{"formula": "BiSbSe₃", "case": "nanosheet, isotropic in-plane strain of -2%", "xc": "r2SCAN", "remark": "doubtful", "CBM depth below vacuum [eV]": 4.6}
{"formula": "iron oxyfluoride", "sg": "Pmn2₁", "case": "(001) in-plane biaxial strain of -2.4%", "xc": "PBEsol", "maximum atom-resolved spin moment [Bohr magnetons]": 3.508, "average in-plane stress (tensile positive) [GPa]": -3.944, "observed": "unstrained FeOF (P42/mnm): ordered moment 4.8 μB (for Fe, 4.2 K)"}
{"formula": "La₄NiOS₆", "sg": "P6₃mc", "xc": "PBE", "E_form [eV per atom]": -2.1}
{"formula": "RbFeGeO₄", "sg": "Pnma", "xc": "r2SCAN", "maximum atom-resolved spin moment [Bohr magnetons]": 4.030}
{"formula": "ScZrTaV", "sg": "Pmm2", "xc": "MACE-MPA-0 (machine-learned potential)", "atomic volume [Å³ per atom]": 19}
{"formula": "ferroelectric LN", "case": "uniaxial strain ∥ [112̄0]: -1.5%", "xc": "PBE", "remark": "without LO-TO splitting", "highest-frequency Γ mode without LO–TO splitting [1/cm]": 860, "observed": "unstrained LiNbO3 (R-3): highest zone-centre phonon 738 cm⁻¹ (powder, Raman scattering)"}
{"formula": "Mg₂Hf₃O₈", "sg": "P6₃mc", "xc": "PBE", "E_form [eV per atom]": -3.2}
{"formula": "ScInAlN₃", "sg": "Imm2", "case": "uniaxial strain ∥ [001]: -1.5%", "xc": "HSE06", "calculated band gap [eV]": 3.3}
{"formula": "Ru₂Rh₃CoAl₆", "sg": "Pmmm", "case": "uniaxial strain ∥ [001]: -2%", "xc": "PBE", "N(E) within ~0.4 eV of EF [states/eV per atom]": 0.332, "strain energy Es [meV per atom]": 4.887, "σ_uniaxial (tensile > 0) [GPa]": -5.902}
{"formula": "In₃P₂As", "sg": "P3m1", "case": "(0001) in-plane biaxial strain of +1.5%", "xc": "PBE", "strain energy Es [meV per atom]": 4.423, "average in-plane stress (tensile positive) [GPa]": 1.651}
{"formula": "carbon", "case": "nanosheet", "xc": "PBEsol", "lowest Γ-point phonon frequency excluding acoustic modes (imaginary reported as negative) [1/cm]": 876.6}
{"formula": "zinc blende ZnTe", "case": "(001) in-plane biaxial strain of +0.5%", "xc": "r2SCAN+D3(BJ)", "strain energy Es [meV per atom]": 0.188, "average in-plane stress (tensile positive) [GPa]": 0.353}
{"formula": "YbGeP₂", "sg": "P3m1", "xc": "PBEsol", "atomic volume [Å³ per atom]": 24}
{"formula": "In₂BAs₃", "sg": "P3m1", "xc": "HSE06", "calculated band gap [eV]": 0.0}
{"formula": "vanadium diselenide", "case": "nanosheet, constrained to the NbSe₂ lattice", "xc": "PBE", "net spin moment [Bohr magnetons per atom]": 0.3}
{"formula": "vanadium dioxide", "sg": "I4₁/amd", "xc": "PBEsol", "N(E) within ~0.4 eV of EF [states/eV per atom]": 0.629, "degree of spin polarisation around EF [%]": 90.71, "maximum atom-resolved spin moment [Bohr magnetons]": 1.048, "relative total energy (Pnma phase taken as zero) [meV per atom]": 9.55}
{"formula": "LaSi₂TaO₈", "sg": "I4̄m2", "xc": "PBEsol", "E_form [eV per atom]": -3.0}
{"formula": "AgAlAs2P2", "sg": "C2", "case": "at 0.5 GPa", "xc": "r2SCAN", "calculated band gap [eV]": 1.1}
{"formula": "W₂Mo₂S₃Se₅", "sg": "P3m1", "case": "(0001) in-plane biaxial strain of -0.8%", "xc": "PET-OMAD-S+D3(BJ) (machine-learned potential)", "strain energy Es [meV per atom]": 1.954, "average in-plane stress (tensile positive) [GPa]": -2.224}
{"formula": "Sn2SSe", "sg": "R-3m", "xc": "PBEsol", "relative total energy (Pmm2 phase taken as zero) [meV per atom]": -10.35}
{"formula": "19H-silicon carbide", "sg": "P3m1", "case": "(0001) in-plane biaxial strain of -2.4%", "xc": "PBE", "atomic volume [Å³ per atom]": 10, "observed": "unstrained SiC (P3m1): volume 10.34 Å³/atom (diffraction)"}
{"formula": "HfCSi₄N₈", "sg": "Pm", "xc": "PBEsol", "volumetric mass density [g/cm^3]": 4.587, "average nearest-neighbor distance ⟨dNN⟩ [Å]": 1.669, "lattice parameter along the a axis [Å]": 7.551, "b-axis length [Å]": 2.926, "unit-cell parameter c [Å]": 7.707, "lattice angle β of the conventional cell [°]": 118.1}
{"formula": "Fe₃Co₁₀Pt", "sg": "P3m1", "case": "(0001) in-plane biaxial strain of -1%", "xc": "PBEsol", "strain along the (0001) plane normal [%]": 0.589}
{"formula": "SnPbSi₆", "sg": "R3m", "xc": "PET-OMat-S (machine-learned potential)", "second-order elastic constant C44 [GPa]": 32.43, "VRH Poisson's ratio": 0.262, "longitudinal sound velocity vl (polycrystalline) [km s⁻¹]": 5.185, "aggregate shear-wave velocity VS [km s⁻¹]": 2.943, "Debye temperature from elastic constants [K]": 336.4}